First-principles data

CsCdP (P-6m2); WC; mean atomic volume 31 Å3/atom
HgZnS2 (mercury zinc sulfide) (R3m); SCAN+rVV10; mean atomic volume 22 Å3/atom
rock-salt cadmium monosulfide, +1% biaxial strain in the (110) plane, other dimensions held; r2SCAN (remark: without LO-TO splitting); ω_max(Γ) 130 1/cm [experimental value: CdS (F-43m): highest zone-centre phonon = 246 cm⁻¹ (film, 4.1 nm, 100 K, in situ resonant Raman)]
intermetallic WPt4 (I4/m); EAM (force field); C44 52.61 GPa; max. Γ phonon freq. (computed cell) 145.1 1/cm; Poisson's ratio (Voigt–Reuss–Hill average) 0.420; longitudinal wave speed c_L in a polycrystal 3.648 km/s; aggregate shear-wave velocity V_S 1.353 km/s; θ_D from the mean sound velocity 182.8 K
TaRuPt4 (F-43m); AM05; near-Fermi-level density of states (DOS, window half-width ≈ 0.2 eV) 0.771 states/eV per atom; spin polarisation near the Fermi level 3.86 %; largest local spin magnetic moment μ_spin 1.030 μB
intermetallic MnRhPtGa (F-43m); PBEsol; mean atomic volume 14 Å3/atom
intermetallic Nb5Ni (Cmmm); PBEsol; near-Fermi-level density of states (DOS, window half-width ≈ 0.2 eV) 0.981 states/eV per atom; shear modulus (VRH average) 57.92 GPa; VRH Young's modulus 157.7 GPa; Poisson's ratio (Voigt–Reuss–Hill average) 0.361; longitudinal wave speed c_L in a polycrystal 5.482 km/s; aggregate shear-wave velocity V_S 2.557 km/s
K2HgSnSe4 (potassium mercury tin selenide) (I-42m); PBEsol; min. optical phonon freq. at Γ (imag. as negative) 37.11 1/cm
Hf6NiAl2 (P-62m); optB86b-vdW; near-Fermi-level density of states (DOS, window half-width ≈ 0.2 eV) 1.008 states/eV per atom
intermetallic W2Cu3Zn (P4/mmm); PBEsol; formation enthalpy 0.2 eV/atom
SrHOI (P6_3mc), at 3 GPa; PBEsol; mean atomic volume 20 Å3/atom
intermetallic Cu7Sn (Fm-3m); PBEsol; formation enthalpy 0.0 eV/atom
B2CTe (I-42d); PBEsol (remark: without LO-TO splitting); ω_max(Γ) 869 1/cm
intermetallic Ti2Bi (I4/mmm), +1% biaxial strain in the (100) plane; MS0; near-Fermi-level density of states (DOS, window half-width ≈ 0.2 eV) 1.044 states/eV per atom
Mg2La2Ag3AuIn2 (C2); SevenNet-0 (machine-learned potential); bulk modulus 57 GPa
CdZnAl3InO8 (Cm); r2SCAN+rVV10; conduction-band effective mass 0.30 m_e